Computed values

- ZnSnO2 (P4mm), at 6 GPa: r2SCAN+rVV10 relative volume variation -14.34 %
- NiRhRu2 (P3m1): r2SCAN (remark: doubtful: it includes the strain energy of another functional's geometry) heat of formation 0.07 eV/atom
- MnRb2Te2 (Ibam): PBEsol lattice parameter along the a axis 7.545 Å, lattice parameter b 14.53 Å, cell length c 6.988 Å, density ρ 4.171 g cm⁻³, mean distance to the closest neighbouring atom 3.094 Å, shortest Te–neighbor distance in the first coordination shell 2.719 Å [experiment: a = 7.667, b = 14.571, c = 6.996 Å (diffraction, on the paper's own axes)]
- In2TeSe, ultrathin sheet, +3% biaxial strain in its plane: HSE06 (remark: doubtful) conduction band minimum below the vacuum level 4.50 eV
- 2H-tungsten diselenide, -1% biaxial strain in the (0001) plane: PBE+D3(BJ) directionally averaged hole effective mass (harmonic mean) 0.892 mₑ, strain-induced change in total energy 3.049 meV atom⁻¹, average in-plane normal stress (+ tensile, − compressive) -2.427 GPa [experiment: WSe2 (2H (Bernal-stacked) bilayer, P63/mmc): hole mass = 0.38 m_e (few layers, 2 layers, scanning SET compressibility)]
- TaGaAs2I2 (Pm), at 1 GPa: PBE+D3(BJ) mean atomic volume 24.9 Å3/atom
- Li2TaNbO6 (R3), +4.5% uniaxial strain along [1-100]: PBEsol strain-induced change in total energy 10.85 meV atom⁻¹, applied uniaxial stress (σ > 0 for tension) 7.457 GPa
- NbTa2N3 (P-6): SCAN (remark: doubtful) DOS within ~0.2 eV of EF 0.092 states/eV per atom